DFT results

Experimentally, unstrained TlMo3Te3 (P63/m) has a volume of 25.20 Å³/atom (diffraction). TlMo3Te3 (P6_3/m, hexagonal) (-0.5% equibiaxial strain in (10-10)) was studied in DFT (PBEsol), where its volume equals 24.9 Å³ per atom. Within PET-MAD-S 1.6+D3(BJ) (machine-learned potential), ZrCuLiS3 (Cmcm, orthorhombic) (+0.75% equibiaxial strain in (001)) is found to have a volume of 18.0 Å³ per atom. In the lab, AlAs (F-43m) shows a volume of 22.67 Å³/atom (diffraction). rock salt AlAs (Fm-3m, cubic) was studied in PET-MAD-S 1.6 (machine-learned potential), where its volume equals 18.3 Å³ per atom. NbVO4 (Cmmm, orthorhombic) (+1% equibiaxial strain in (001)) was studied in DFT (PBEsol), where its volume equals 10.9 Å³ per atom. TiYLa2O6 (P4/mmm, tetragonal) (under an applied pressure of 8 GPa) was studied in CHGNet 0.3.0 (machine-learned potential), where its volume equals 13.8 Å³ per atom. Within DFT (PBE), NaSbO2 (R-3m, rhombohedral) (under an applied pressure of 4.5 GPa) is found to have a volume of 13.9 Å³ per atom. As measured, CoNa2GeO4 (Pc) has a volume of 13.38 Å³/atom (diffraction). Within DFT (PBEsol), CoNa2GeO4 (Pmn2_1, orthorhombic) (NSP calculation) is found to have a volume of 13.0 Å³ per atom. Within DFT (PBEsol), TiZrHfN3 (P3m1, trigonal) (+3% equibiaxial strain in (0001)) is found to have a volume of 11.2 Å³ per atom. CdPbO2 (P4/nmm) was studied in rev-vdW-DF2, where its volume equals 17.3 Å³ per atom. Ca3TiCAs2 (P-6m2) was studied in DFT (PBE), where its volume equals 23.3 Å³ per atom. AlInScN3 (P3m1, trigonal) was studied in MACE-MPA-0 (machine-learned potential), where its volume equals 11.0 Å³ per atom. Within DFT (PBEsol), Ni2PdMn (Pmmm, orthorhombic) is found to have a volume of 11.9 Å³ per atom. Within DFT (PBEsol), Co6HfGe6 (P6/mmm, hexagonal) (ε_[11-20] = +1%, uniaxial) is found to have a volume of 12.8 Å³ per atom. Within rigid-ion Morse (force field), TiZr2SiO8 (I-4m2, tetragonal) (+1% equibiaxial strain in (001)) is found to have a volume of 11.8 Å³ per atom. Mn3La2Li2O10 (I4/mmm, tetragonal) was studied in PBE+U, where its volume equals 11.2 Å³ per atom. Within DFT (PBEsol), InAl2Ga3N3P3 (P31m, trigonal) is found to have a volume of 15.8 Å³ per atom. In5CuSe8 (F-43m, cubic) was studied in r2SCAN meta-GGA, where its volume equals 25.5 Å³ per atom. Within PET-OMat-S (machine-learned potential), MoVTiN3 (P3m1, trigonal) (under an applied pressure of 2 GPa) is found to have a volume of 9.4 Å³ per atom. In2AsSb (R3m, rhombohedral) (ε_[1-100] = +1%, uniaxial) was studied in DFT (PBEsol), where its volume equals 31.5 Å³ per atom. Al5N3P2 (R-3m, rhombohedral) was studied in PET-OMat-S (machine-learned potential), where its volume equals 11.2 Å³ per atom. Cs3Cl2Br (Immm) (-3.6% uniaxial strain along [100]) was studied in DFT (PBEsol), where its volume equals 42.4 Å³ per atom. Within GFN1-xTB (tight binding), Ge3C (P3m1, trigonal) (under an applied pressure of 4 GPa) is found to have a volume of 17.7 Å³ per atom. Cd2SSe (R-3m, rhombohedral) was studied in SevenNet-l3i5 (machine-learned potential), where its volume equals 22.3 Å³ per atom. Ta3VS10 (P4mm) was studied in DFT (PBE), where its volume equals 33.5 Å³ per atom. Within DFT (PBE), Mn3Co6Ga2Ge (P-3m1) (-4.5% uniaxial strain along [11-20]) is found to have a volume of 11.5 Å³ per atom. Within MACE-MPA-0 (machine-learned potential), W3HfS4O4 (Cmmm, orthorhombic) (remark: doubtful: it relaxed to a cell whose proportions differ from the given one's by over 8%) is found to have a volume of 16.7 Å³ per atom. NbCrSe2 (P-6m2) (-1% biaxial strain in the (10-10) plane) was studied in MACE-MPA-0 (machine-learned potential) (remark: not the ground state), where its volume equals 22.1 Å³ per atom. InGaN2 (P3m1) (+2% biaxial strain in the (0001) plane) was studied in PET-OMat-S (machine-learned potential), where its volume equals 14.3 Å³ per atom. Rh2La3 (R-3, rhombohedral) was studied in BLYP, where its volume equals 28.4 Å³ per atom. Within PET-MAD-S 1.6 (machine-learned potential), chalcopyrite SnCdSb2 is found to have a volume of 34.9 Å³ per atom. Sn2SSe (Amm2) (-1% biaxial strain in the (001) plane) was studied in rev-vdW-DF2, where its volume equals 25.1 Å³ per atom. Within PET-OMAD-S (machine-learned potential), Cu3Mg3Sb4 (P-43m, cubic) is found to have a volume of 23.9 Å³ per atom.